DFT results

B20 RuGe (P213, no. 198), share: 10 by HSE06 with 10% exact exchange -> band gap by HSE06 with 10% exact exchange 0.29 eV; vs observed: band gap = 0.15 eV (B20 cubic, ceramic, electrical resistivity)